| compound | symmetry | case | method | remark | volume per atom [Å³/atom] | experiment |
|---|---|---|---|---|---|---|
| Ca4LaLuGe2N2 | P4/mmm | 1 + 1 superlattice | DFT (PBEsol) | - | 21.3 | - |
| rhombohedral In2Al2N3P | No. 160 | - | SevenNet-l3i5 (machine-learned potential) | - | 14.8 | - |
| Ir4In3Pb3 | P2/m | 1 + 1 superlattice | hybrid DFT (HSE06) | - | 20.5 | - |
| orthorhombic VPd2 | No. 71 | - | SevenNet-l3i5 (machine-learned potential) | - | 14.5 | volume 14.18 Å³/atom (diffraction) |
| Ir2GaGe | P21/c | 2 + 2 superlattice | PET-OMat-S (machine-learned potential) | - | 15.5 | - |
| rhombohedral CdInBiSe | No. 160 | - | DFT (PBEsol) | - | 32.8 | - |
| Co4Fe2AlGa | Pmmn | 2 + 2 superlattice | DFT (PBEsol) | - | 11.1 | - |
| Sc4Hf2TlIn | P4/mmm | 2 + 2 superlattice | DFT (PBEsol) | - | 22.1 | - |
| tetragonal PdCu3 | No. 139 | - | hybrid DFT (HSE06) | - | 12.8 | PdCu3 (P4/mmm): volume 12.50 Å³/atom (diffraction) |
| trigonal Ni2AlSi2 | No. 164 | - | DFT (r2SCAN) | - | 12.5 | - |
| HfZrTeSe | Pm | 2 + 2 superlattice | DFT (r2SCAN) | - | 22.5 | - |
| cubic LiNbFePb | No. 216 | - | DFT (PBEsol) | - | 14.7 | - |
| Zr8MnNi | C2/m | 2 + 2 superlattice | MACE-MPA-0 (machine-learned potential) | - | 20.5 | - |
| cubic PdAu | No. 227 | 2/2 SL | PET-OMat-S (machine-learned potential) | - | 16.7 | - |
| YSiGe | P6/mmm | 1 + 1 superlattice | DFT (r2SCAN) | - | 20.4 | - |
| Sb3S2 | R-3m | - | PET-OMat-S (machine-learned potential) | - | 26.1 | - |
| AgCuAuI2Br2 | P-4 | 2 + 2 superlattice | DFT (r2SCAN) | - | 30.6 | - |
| orthorhombic MoP2 | No. 36 | - | DFT (r2SCAN) | - | 14.8 | - |
| monoclinic HfZrAl3 | No. 5 | 4/4 SL | BEEF-vdW | - | 18.4 | - |
| trigonal MoWAl10 | No. 149 | 1/1 SL | rSCAN | - | 15.1 | - |
| Ti6NbMoCu4 | Pmmm | 2 + 2 superlattice | DFT (r2SCAN) | doubtful: it relaxed to a cell whose proportions differ from the given one's by over 8% | 15.2 | - |
| trigonal SrPbH2O2ClBr | No. 156 | 2/2 SL | DFT (LDA) | - | 18.0 | - |
| monoclinic Sr2Fe2Bi2N | No. 12 | - | DFT (PBEsol) | not the ground state | 21.8 | - |
| orthorhombic HfSiC2 | No. 26 | - | DFT (PBEsol) | - | 12.6 | - |
| monoclinic Pd3CuIn | No. 15 | - | DFT (PBEsol) | - | 14.9 | - |
| Ti3Ag3Pt2 | R-3m | 2 + 2 superlattice | EAM (force field) | - | 16.5 | - |
| trigonal Ti4AlGaO2 | No. 164 | 2/2 SL | r2SCAN+D3(BJ) | - | 12.5 | - |
| tetragonal LaZnAl2Ge | No. 107 | - | DFT (PBEsol) | - | 19.5 | - |
| In2AlGaN3As | P3m1 | 2 + 2 superlattice | DFT (r2SCAN) | - | 15.9 | - |
| Nb10CuAg | Cmmm | 1 + 1 superlattice | PET-MAD-S 1.6 (machine-learned potential) | - | 17.5 | - |
| zircon-type ZrSiO4 | - | - | DFT (PBEsol) | - | 10.9 | volume 10.95 Å³/atom (diffraction) |
| monoclinic Mo3WTe2S2Se4 | No. 6 | 4/4 SL | HSE06+D3 | - | 20.8 | - |